| Crystal | Symmetry | System | Theory | Volume [Å³/atom] | experiment |
|---|---|---|---|---|---|
| Pt2Ag3 | I4/mmm | - | MACE-MPA-0 (machine-learned potential) | 16.8 | - |
| MgIrRhAl | F-43m | - | DFT-PBEsol | 13.8 | - |
| ordered Si0.25Ge0.75 | P-4m2 | - | DFT (r2SCAN) | 22.0 | - |
| Rb2CuPo2 | Ibam | (001) plane strained biaxially by +1% | DFT-PBEsol | 39.3 | - |
| MnFe3S4 | P-42m | - | hybrid DFT (HSE06) | 22.2 | - |
| monoclinic arsenic telluride | - | +2% [001] uniaxial strain | PET-MAD-S 1.6+D3(BJ) (machine-learned potential) | 29.7 | unstrained As2Te3 (C2/m): volume 28.35 Å³/atom (300 K, diffraction) |
| C22H12Se4 | P-1 | - | DFT (LDA) | 10.7 | - |
| AlCrRh4Ga2 | P4/mmm | pressurized to 3 GPa | DFT-PBEsol | 13.1 | - |
| BaCaP | P4/nmm | - | PET-MAD-S 1.6 (machine-learned potential) | 29.7 | - |
| Ga2Al2BAs5 | P1 | P1 ordered phase, 53% dissimilar pairs | MACE-MPA-0+D3(BJ) (machine-learned potential) | 20.9 | - |
| Ga5Al3N8 | Amm2 | - | PET-OMAD-S (machine-learned potential) | 11.0 | - |
| 2H β-gallium selenide | - | +2% [11-20] uniaxial strain | r²SCAN+D3(BJ) | 24.8 | unstrained GaSe (P63/mmc): volume 24.24 Å³/atom (diffraction) |